First-principles data

r²SCAN+rVV10 run on orthorhombic MgCdS₂ (Cmmm, no. 65) finished: atomic volume = 25 Å^3/atom
GGA-PBEsol run on tetragonal V₇Ru (P4/mmm, no. 123) finished: atomic volume = 13 Å^3/atom
r²SCAN run on LaMnO3 (Imma) finished: atomic volume = 12 Å^3/atom [experiment: LaMnO3 (Pnma): volume = 12.24 Å³/atom (298 K, diffraction)]
r²SCAN run on Ce4Ni3Pt (Pmm2) finished: atomic volume = 22 Å^3/atom
r²SCAN+rVV10 run on tetragonal Tl₂PdBr₅Cl (I4, no. 79) finished: atomic volume = 29 Å^3/atom
r²SCAN run on orthorhombic V₂BO₄ (Pnma, no. 62) finished: atomic volume = 9 Å^3/atom
r²SCAN run on triclinic SiC₂F₅ (P1̄, no. 2) finished: atomic volume = 15 Å^3/atom
r²SCAN+U run on monoclinic Ra₂TiReO₆ (C2, no. 5) finished: atomic volume = 14 Å^3/atom
r²SCAN+rVV10 run on orthorhombic PaNF₂ (Cmcm, no. 63) finished: atomic volume = 16 Å^3/atom
r²SCAN run on hexagonal Re₃Pt (P6₃/mmc, no. 194) finished: atomic volume = 15 Å^3/atom
r²SCAN+U run on trigonal NiPd₂F₉ (P321, no. 150) finished: atomic volume = 13 Å^3/atom
r²SCAN+rVV10 run on monoclinic LiOH·H₂O (Cm, no. 8) finished: atomic volume = 7 Å^3/atom [experiment: LiH3O2 (C2/m): volume = 7.59 Å³/atom (diffraction)]
r²SCAN+U run on hexagonal CsNiCl₃ (cesium nickel chloride) (P6₃/mmc, no. 194) finished: atomic volume = 27 Å^3/atom [experiment: volume = 25.93 Å³/atom (100 K, diffraction)]
r²SCAN+rVV10 run on Cs3Cu2Br5 (Cmcm) finished: atomic volume = 35 Å^3/atom [experiment: Cs3Cu2Br5 (Pnma): volume = 35.68 Å³/atom (diffraction)]
r²SCAN run on post-perovskite NaIrO₃ finished: atomic volume = 11 Å^3/atom
r²SCAN run on orthorhombic Na₂CdO₂ (P2₁2₁2₁, no. 19) finished: atomic volume = 14 Å^3/atom
r²SCAN+U run on monoclinic ZnMnO(PO₄) (C2/c, no. 15) finished: atomic volume = 11 Å^3/atom
r²SCAN run on rhombohedral Fe₂(SO₄)₃ (ferric sulfate) (R3̄, no. 148) finished: atomic volume = 13 Å^3/atom [experiment: volume = 12.75 Å³/atom (diffraction)]
r²SCAN run on tetragonal Ta₃Ni₄ (I4/mmm, no. 139) finished: atomic volume = 14 Å^3/atom
PBE+U run on Mn7O8 (Fm-3m) finished: atomic volume = 12 Å^3/atom
GGA-PBE run on orthorhombic MnTi₂O₅ (Cmcm, no. 63) finished: atomic volume = 12 Å^3/atom
r²SCAN run on La9Ni2Sb3As6 (P-3m1) finished: atomic volume = 28 Å^3/atom
r²SCAN run on orthorhombic Sc₅NiSi₂ (Ama2, no. 40) finished: atomic volume = 19 Å^3/atom
r²SCAN+rVV10 run on rhombohedral NaLi₂Zn₃P₃ (R3m, no. 160) finished: atomic volume = 16 Å^3/atom